| Crystal | Space group | Case | Theory | Remark | Result | measured |
|---|---|---|---|---|---|---|
| Ba₂InNbO₆ | #225 | - | r2SCAN | - | high-frequency dielectric constant ε∞ 4.53; ε_ion 24.5; refractive index n 2.13; optical birefringence 0.000; sub-gap reflectivity R 0.130; electronic contribution to the polarizability 18.5 Å³ per formula unit | - |
| LiLaP₄O₁₂ | #15 | conduction electrons | r²SCAN + spin-orbit coupling | The electrons are so heavy that they may hop rather than move in bands, which the calculation assumes | thermopower at 900 K for a doping level of 1e+18 cm⁻³ -882 μV K⁻¹; thermopower at 900 K for a doping level of 1e+19 cm⁻³ -683 μV K⁻¹; thermopower at 900 K for a doping level of 1e+20 cm⁻³ -485 μV K⁻¹; thermopower at 900 K for a doping level of 1e+21 cm⁻³ -284 μV K⁻¹ | - |
| Tl2SiF6 | Fm-3m | - | r2SCAN | - | highest infrared-active longitudinal optical mode frequency 764 cm⁻¹ | - |
| CsFe₂S₃ | #63 | 600 K | r²SCAN+rVV10 | - | percentage ratio of third-order to harmonic forces under classical thermal sampling 29; percent 4-phonon contribution to τ⁻¹ of heat-carrying phonons 21; percentage contribution of tunneling to thermal conductivity 11 | - |
| C₁₂H₁₈BaN₈O₁₀ | #5 | positive charge carriers (holes) | HSE06 + spin-orbit coupling | - | (S²σ/τ)_max at T = 300 K 14 ×10¹⁰ W/(m K² s); (S²σ/τ)_max at T = 600 K 18 ×10¹⁰ W/(m K² s); (S²σ/τ)_max at T = 900 K 20 ×10¹⁰ W/(m K² s) | - |
| Ba₂SmInSe₅ | #36 | - | r²SCAN+rVV10 and r²SCAN | - | elastic tensor component C11 88.9 GPa; elastic tensor component C12 24.1 GPa; elastic tensor component C13 32.4 GPa; elastic tensor component C22 53.3 GPa; elastic tensor component C23 28.0 GPa; elastic tensor component C33 59.2 GPa | - |
| Sr₂TbCu₂GaO₇ | #46 | - | r2SCAN | - | ω_max 706 cm⁻¹; highest zone-centre LO frequency 702 cm⁻¹; arithmetic mean of the phonon frequencies 294 cm⁻¹; Debye temperature from the mean phonon frequency 565 K; largest phonon band gap 0 cm⁻¹; energy of zero-point lattice vibrations 54.8 meV atom⁻¹ | - |
| 2H-MoSe₂ | #194 | - | r²SCAN+rVV10 | - | average linear coefficient of thermal expansion (CTE) at 100 K 5.5 ×10⁻⁶ K⁻¹; average linear coefficient of thermal expansion (CTE) at 200 K 7.5 ×10⁻⁶ K⁻¹; average linear coefficient of thermal expansion (CTE) at 300 K 8.0 ×10⁻⁶ K⁻¹; average linear coefficient of thermal expansion (CTE) at 400 K 8.2 ×10⁻⁶ K⁻¹; average linear coefficient of thermal expansion (CTE) at 500 K 8.4 ×10⁻⁶ K⁻¹; average linear coefficient of thermal expansion (CTE) at 700 K 8.5 ×10⁻⁶ K⁻¹ | linear thermal expansion coefficient = 7.2 10⁻⁶/K (in the basal plane, 293 to 1073 K, X-ray diffraction) |